Calculated properties

Sr2CdO3 (Imm2) (+2.4% biaxial strain in the (001) plane, other dimensions held) was studied in AM05, where its calculated smallest direct gap equals 1.536 eV. Hf$_{4}$Se$_{7}$S (Cm) was studied in DD-r2SCANH+SOC, where its calculated smallest direct gap equals 1.147 eV. Rb2LiIrBr6 (P-3m1) was studied in HSE06, where its calculated smallest direct gap equals 3.186 eV, its shear modulus (Hill average) equals 4.15 GPa, its Young's modulus (Hill average) equals 10.96 GPa, its elastic constant C11 equals 22.67 GPa, its elastic constant C12 equals 7.11 GPa and its elastic constant C13 equals 2.30 GPa. SrLa$_{2}$S$_{2}$F$_{4}$ (I4/mmm) (under biaxial strain of +1% in the (001) plane) was studied in HISS+SOC, where its calculated smallest direct gap equals 3.137 eV, its energy relative to the unstrained cell equals 1.781 meV/atom and its mean in-plane stress, positive in tension equals 1.564 GPa. GaSiCN (P3m1) (using the AlSiCN cell parameters) was studied in PBEsol+D3(BJ), where its calculated smallest direct gap equals 3.143 eV. Within DD-RSH-CAM, SrSnV$_{2}$O$_{8}$ (P$\bar{3}$m1) (under biaxial strain of -1.5% in the (11$\bar{2}$0) plane) is found to have a calculated smallest direct gap of 6.976 eV. Ca$_{2}$LaNbO$_{6}$ (R3) was studied in optB88-vdW, where its calculated smallest direct gap equals 3.758 eV. Experiment gives unstrained Ga2SeTe2 (defect zincblende with ordered vacancy planes, F-43m) a band gap of 1.22 eV (optical transmission and reflectance). Ga$_{2}$SeTe$_{2}$ (Cc) (under biaxial strain of -1.5% in the (010) plane) was studied in evGW0@r2SCAN, where its calculated smallest direct gap equals 2.177 eV. Within HSE06, Al4P2AsSb (Pmm2) (at 0.5 GPa) is found to have a calculated smallest direct gap of 1.318 eV. CsScGeBr$_{6}$ (P312) (applied [11$\bar{2}$0]–[0001] shear of +4.5%) was studied in HSE06, where its calculated smallest direct gap equals 3.917 eV. As measured, unstrained CdSiAs2 (I-42d) has a band gap of 1.52 eV. Within HISS, chalcopyrite CdSiAs2 (I-42d) (+1% biaxial strain in the (100) plane) is found to have a calculated smallest direct gap of 1.902 eV, an energy relative to the unstrained cell of 1.639 meV/atom and a mean in-plane stress, positive in tension of 1.101 GPa. Ba$_{2}$AgAuO$_{4}$ (C2/m) was studied in PBEsol, where its calculated smallest direct gap equals 1.012 eV.